Simulation summary

| Formula | Space group | experiment | Theory | Calculated E_gap [eV] |
|---|---|---|---|---|
| monoclinic Ta2O2(Se2O5)(SeO3)2 | Pc | - | r2SCANh | 3.9 |
| alpha-thorium orthosilicate | - | - | hybrid DFT (HSE06) | 6.9 |
| Y3GeN2 | P63/mmc | - | DFT (r2SCAN) | 0.0 |
| orthorhombic CaTi2SnO6 | Pmn21 | - | hybrid DFT (HSE06) | 2.2 |
| orthorhombic silicon monoselenide (SiSe) | Cmc21 | - | DD-r2SCANH with spin-orbit coupling | 1.1 |
| orthorhombic CdAl4As4Se | Imm2 | - | G0W0 with spin-orbit coupling | 2.6 |
| tetragonal Zn2GeS4 | I-42m | - | hybrid DFT (HSE06) | 3.6 |
| tetragonal Sr4Ti3O10 | I4/mmm | Sr4Ti3O10 (I4/mmm): band gap 3.39 eV (film, 49.3 nm, in the basal plane, ellipsometry and reflectivity) | hybrid DFT (HSE06) | 3.4 |
| monoclinic Ge2SiSe6 | C2/c | - | hybrid DFT (HSE06) | 2.0 |
| V2O5 | Pmmn | optical gap 2.47 eV (orthorhombic alpha-V2O5, powder, UV-Vis absorption) | hybrid DFT (HSE06) | 3.7 |
| Co7Ge3 | C2/m | - | DFT (r2SCAN) | 0.0 |
| LiSbS | P4/nmm | - | HSEsol | 0.0 |
| RbNa2NbO4 | P21/m | - | hybrid DFT (HSE06) | 5.3 |
| ZnSc2S4 | Fd-3m | optical gap 2.1 eV (at 300 K, by optical measurement) | hybrid DFT (HSE06) | 1.6 |
| monoclinic RuSbS | P21/c | - | hybrid DFT (HSE06) | 1.6 |
| tetragonal NaZnAs | P4/nmm | - | hybrid DFT (HSE06) | 1.1 |